Computed values

| Compound | Symmetry | Case | Method | Volume per atom [Å³ per atom] | measured |
|---|---|---|---|---|---|
| K2 O6 Ti1 Zr1 | No. 10 | (2+2) SL | DFT-HSE06 | 13.4 | - |
| Ge1 Ni1 Ru1 Si1 Sr1 | No. 115 | (2+2) SL | DFT-PBEsol | 17.3 | - |
| Ga1 Ir4 Pb1 Sn2 | No. 187 | (2+2) SL | DFT-PBEsol | 18.9 | - |
| Fe2CoPt2Ni | P4mm | - | DFT-PBEsol | 12.5 | - |
| Lu1 Nb2 O8 Y1 | No. 5 | (1+1) SL | DFT-PBEsol | 11.9 | - |
| As1 Mn1 Te2 | No. 166 | (4+4) SL | PET-OMat-S (machine-learned potential) | 25.1 | - |
| Ti2As | I4/mmm | - | DFT-PBEsol | 15.5 | - |
| YAgGe | P63/mmc | - | PET-MAD-S 1.6 (machine-learned potential) | 21.3 | - |
| 1T-TaS2 | - | - | HSE06+D3(BJ) | 18.0 | TaS2 (Fmm2): volume = 35.06 Å³/atom (diffraction) |
| Se1 Sn1 Te1 Zn1 | No. 156 | - | rev-vdW-DF2 | 30.8 | - |
| Hf3 Ir1 Ru2 | No. 123 | - | DFT-PBEsol | 16.7 | - |
| Ag1 As1 Cu1 O2 P1 Th2 | No. 25 | (1+1) SL | OFR2 | 16.7 | - |
| Au2 Fe1 Ga4 Re1 | No. 10 | (2+2) SL | DFT-PBEsol | 15.2 | - |
| In2 La1 Rh1 | No. 63 | - | DFT-PBEsol | 22.5 | volume = 22.85 Å³/atom (diffraction) |
| Cu1 Lu1 Si1 | No. 194 | - | DFT-r2SCAN | 17.4 | volume = 17.33 Å³/atom (diffraction) |
| Ag1 Au1 In4 | No. 164 | (2+2) SL | DFT-r2SCAN | 23.1 | - |
| Ba2MgZnN | P4/mmm | - | HSE12 | 27.6 | - |
| Ag1 Bi2 Hg1 Sr2 | No. 156 | (1+1) SL | PET-MAD-S 1.6 (machine-learned potential) | 31.2 | - |
| In1 O4 V1 | No. 88 | - | DFT-PBEsol | 10.9 | In1 O4 V1 (Cmcm): volume = 13.53 Å³/atom (diffraction) |
| Sc2Zr3Ti3P4 | Pmm2 | 1 + 1 superlattice | PET-OMAD-S (machine-learned potential) | 16.6 | - |
| Al1 Bi4 In1 Sr2 | No. 123 | (1+1) SL | HISS+SOC | 30.6 | - |
| Ge3 Pt4 Si1 Zr4 | No. 6 | - | DFT-r2SCAN | 16.9 | - |
| Ag1 Al4 Co1 Ni1 Pt1 | No. 25 | (2+2) SL | MACE-MPA-0 (machine-learned potential) | 13.5 | - |
| In2BiAs | P-4m2 | - | r²SCAN+D3(BJ) | 32.6 | - |
| Ca2Pd2Al2SiGe | Pm | 1 + 1 superlattice | DFT-r2SCAN | 20.7 | - |
| La2VWN4 | Pmma | 2 + 2 superlattice | DFT-HSE06 | 13.8 | - |
| cubic antiperovskite Ca3GeO | Pm-3m | - | DFT-PBEsol | 20.5 | volume = 21.14 Å³/atom (diffraction) |
| Cu3 Ti2 | No. 139 | - | DFT-PBEsol | 13.4 | volume = 13.77 Å³/atom (diffraction) |
| Ag2 Hg1 Pd4 Zn1 | No. 123 | (1+1) SL | SOGGA11 | 16.7 | - |
| C1 Ge3 Si1 | No. 44 | - | DFT-PBEsol | 17.3 | - |
| Pd1 Pt1 Si2 Zr1 | No. 119 | - | PET-OMAD-S (machine-learned potential) | 15.6 | - |
| t-ZrO2 | - | - | DFT-HSE06 | 11.2 | volume = 11.16 Å³/atom (diffraction) |